Computed values

Calculations on MoPd2NiGe2 (space group P-4m2) with r2SCAN yield a lattice constant a of 3.626 Å, a lattice constant c of 6.767 Å, a density of 9.567 g/cm³, a mean distance to the nearest neighbour of 2.487 Å, a shortest distance from Mo to its first shell of neighbours of 2.538 Å and a longest distance from Mo to its first shell of neighbours of 2.564 Å.
With PBEsol, we obtain for ZrSnO4 (space group Cmmm, #65) ((010)-plane biaxial strain: -1%) (remark: doubtful) a mean in-plane stress, positive in tension of -5.885 GPa.
Calculations on SiSn (space group P3m1) (at 4 GPa) with r2SCAN yield a volume of 26 Å³ per atom.
Calculations on KLaHf2S6 (space group P4/mmm, #123) with PBE yield a volume of 25 Å³ per atom.
Calculations on shandite-type Co3Sn2S2 with PBE+rVV10L+U yield a net magnetic moment of 0.4 μB per atom. Measurements on it find a saturation moment per atom of 0.12 μB (shandite, single crystal, 5 K, VSM hysteresis loop with fit).
With PET-OMAD-S (machine-learned potential), we obtain for WPO5 (space group Pnma, #62) (+2% [010] uniaxial strain) an energy relative to the unstrained cell of 2.712 meV/atom and a uniaxial stress, positive in tension of 3.065 GPa.
Calculations on Zn3Se2 (space group P4mm, #99) with PBE (remark: doubtful: it relaxed to a cell whose proportions differ from the given one's by over 8%) yield a formation energy of -0.2 eV per atom.
Calculations on CrCdSTe (space group P3m1, #156) with PBEsol yield a lattice constant a of 3.811 Å, a lattice constant c of 6.703 Å, a density of 6.382 g/cm³, a mean distance to the nearest neighbour of 2.634 Å, a shortest distance from Te to its first shell of neighbours of 2.727 Å and a longest distance from Te to its first shell of neighbours of 3.067 Å.
Calculations on Cd3Zn3S4Se2 (space group P3m1, #156) with PBE yield a computed band gap of 0.7 eV.
With PBE, we obtain for ordered YSc0.5In0.5N2 (space group R3m, #160) ((0001)-plane biaxial strain: -3.6%) a hole mass (harmonic mean over directions) of 0.431 m_e, an energy relative to the unstrained cell of 44.91 meV/atom and a mean in-plane stress, positive in tension of -15.52 GPa.
Calculations on WMoN2 (space group P3m1) with LDA yield a density of states within about 0.2 eV of the Fermi level of 0.647 states/eV per atom.
With LAK, we obtain for LiNbS2 (space group P-6m2, #187) ((0001)-plane biaxial strain: -1.5%) a density of states within about 0.4 eV of the Fermi level of 0.308 states/eV per atom.
With RPBE, we obtain for CeAuSn (space group P63mc, #186) ([0001] axis strained by +2%, remaining dimensions unchanged) a density of states within about 0.2 eV of the Fermi level of 2.486 states/eV per atom, a spin polarisation near the Fermi level of 95.93 % and a largest spin moment on one atom of 0.794 μB.
Calculations on Pb5Ge3Si2 (space group Cm) with PBE yield a formation energy of 0.3 eV per atom.
With MACE-MPA-0 (machine-learned potential), we obtain for Cd2BiAsTe6 (space group P31m, #157) a formation energy of -0.1 eV per atom.
With r2SCAN, we obtain for ordered Rb0.5Li0.5CuBr3 (space group I-4m2, #119) (at a pressure of 1.5 GPa) a computed band gap of 0.0 eV.
With PET-OMat-S (machine-learned potential), we obtain for ThAu2Al2 (space group P4/nmm, #129) ((110)-plane biaxial strain: +0.75%) (remark: without LO-TO splitting) a highest zone-center phonon frequency of 326 cm⁻¹.
With LDA, we obtain for ZrMoS4 (space group P-6m2, #187) (remark: doubtful) a density of states within about 0.2 eV of the Fermi level of 0.195 states/eV per atom.
With PBEsol, we obtain for Ba2TiSnO6 (space group Fm-3m) (on the lattice of Ba2ZrSnO6) (remark: doubtful) a lowest optical phonon at the zone centre (negative if imaginary) of 102.8 cm⁻¹.
With PBE, we obtain for an isolated sheet of C (carbon) (uniaxially strained in-plane by +1%, normal to a shortest lattice vector) a lowest optical phonon at the zone centre (negative if imaginary) of 866.1 cm⁻¹.
Calculations on Li2CuFeF7 (space group Imma, #74) with r2SCAN yield a largest spin moment on one atom of 4.280 μB.
Calculations on tetragonal perovskite monostrontium ruthenate (space group I4/mcm, #140) ((110)-plane biaxial strain: +1%) with MACE-MPA-0 (machine-learned potential) yield an energy relative to the unstrained cell of 1.964 meV/atom and a mean in-plane stress, positive in tension of 2.482 GPa.
With r2SCAN+rVV10, we obtain for KLaTi2O6 (space group Amm2) (+2.4% shear strain between [001] and [100]) (remark: doubtful) a hole mass (harmonic mean over directions) of 1.270 m_e.
With PBEsol, we obtain for ordered Ba1.5Sr0.5ZrNbO6 (space group I4mm, #107) (+0.5% [001] uniaxial strain) a mean transverse strain of -0.101 %.
With GFN1-xTB (tight binding), we obtain for PbSi7C8 (space group P3m1, #156) (at a pressure of 10 GPa) a volume of 11 Å³ per atom.
Calculations on Fe2AsO5 (space group Imma, #74) with PBEsol yield a largest spin moment on one atom of 3.698 μB.
With PET-OMat-S (machine-learned potential), we obtain for TiAl2 (space group Cmmm, #65) (+0.75% [001] uniaxial strain) a lowest optical phonon at the zone centre (negative if imaginary) of 207.1 cm⁻¹.
With PET-OMat-S (machine-learned potential), we obtain for Ag5CuSn2 (space group P21/m, #11) (+2.4% [001] uniaxial strain) an energy relative to the unstrained cell of 0.796 meV/atom and a uniaxial stress, positive in tension of 0.717 GPa.
With PBE, we obtain for SnTiWTe6 (space group Cm, #8) a density of states within about 0.2 eV of the Fermi level of 0.506 states/eV per atom.
With PET-OMAD-S+D3(BJ) (machine-learned potential), we obtain for ordered Mg0.5Zn0.5Se (space group P3m1, #156) ((0001)-plane biaxial strain: -1.6%) a volume of 23 Å³ per atom.
Calculations on spinel cadmium aluminum sulfide with PBEsol+D3 yield a hole mass (harmonic mean over directions) of 0.624 m_e.
With r2SCAN+rVV10, we obtain for L10 CoPt (space group P4/mmm, #123) a net magnetic moment of 1.2 μB per atom. As measured, it has a net moment of 1.2 μB/atom.